First-principles data

Dy3CdO2(BH4)2Br4F in #143 | r²SCAN+rVV10 | volume: 14 Å³ per atom
LiHo3Se4 in #139 | r2SCAN meta-GGA | volume: 23 Å³ per atom
ordered W0.5Mo0.5O3 in #160 | HSE06 hybrid DFT | volume: 14 Å³ per atom
MgZn(CN2)2 in #24 | r²SCAN+rVV10 | volume: 13 Å³ per atom
Pt3Ge in #63 | r2SCAN meta-GGA | volume: 16 Å³ per atom
Zr6Au3C4 in R-3m | DFT (PBEsol) | volume: 16 Å³ per atom
Rb31Ga(BF4)2Br24Cl6 in #160 | r²SCAN+rVV10 | volume: 35 Å³ per atom
Cu5Zr12N18 in #189 | r2SCAN meta-GGA | volume: 14 Å³ per atom
BaSc35As25S10 in #25 | r2SCAN meta-GGA | volume: 20 Å³ per atom
ZnNi6O8 in #225 | r2SCAN meta-GGA | volume: 11 Å³ per atom
WReO6 in P4/mmm | r2SCAN meta-GGA | volume: 13 Å³ per atom
MnRu3Ga4 in #229 | r2SCAN meta-GGA | volume: 14 Å³ per atom
Na3TlLa3YSe8 in #166 | r²SCAN+rVV10 | volume: 28 Å³ per atom
Tc2P in Pnma | r2SCAN meta-GGA | volume: 13 Å³ per atom
CaScAl3O7 in #14 | HSE06 hybrid DFT | volume: 12 Å³ per atom
Na2PaBr6 in #58 | r²SCAN+rVV10 | volume: 32 Å³ per atom
WFePt2 in #59 | r2SCAN meta-GGA | volume: 14 Å³ per atom
CaCu3Ti2Ta2O12 in #201 | r2SCAN meta-GGA | volume: 11 Å³ per atom
MgZn2TeSe2 in Cmc21 | r²SCAN+rVV10 | volume: 26 Å³ per atom
Bi2ZnTiMoO9 in Cm | r²SCAN+rVV10 | volume: 12 Å³ per atom
carborundum (SiC) in #39 | HSE06 hybrid DFT | volume: 11 Å³ per atom; vs experiment: SiC (24-layer polytype, R3m): volume = 10.37 Å³/atom (diffraction)
Sr4PtTi3O12 in #128 | r2SCAN meta-GGA | volume: 12 Å³ per atom
Na16Hg3Te8 in #166 | r2SCAN meta-GGA | volume: 30 Å³ per atom
ZnMo2O7 in P21/c | r2SCAN meta-GGA | volume: 16 Å³ per atom
Cs2Cu2TiSnO6 in #11 | r²SCAN+rVV10 | volume: 19 Å³ per atom
Sr2AgTcO6 in #14 | r2SCAN meta-GGA | volume: 14 Å³ per atom
GeSi3C4 in I-42m | r²SCAN+rVV10 | volume: 11 Å³ per atom
Li8Ag32IF39 in #75 | r2SCAN meta-GGA | volume: 13 Å³ per atom
NiCuZnAl in F-43m | r2SCAN meta-GGA | volume: 12 Å³ per atom
Mn2FeN3 in I4/mmm | r2SCAN meta-GGA | volume: 9 Å³ per atom
Mg5Zn3WSi3O17 in #1 | r2SCAN meta-GGA | volume: 11 Å³ per atom
ordered Sr0.5Ca0.5O2 in #5 | r²SCAN+rVV10 | volume: 14 Å³ per atom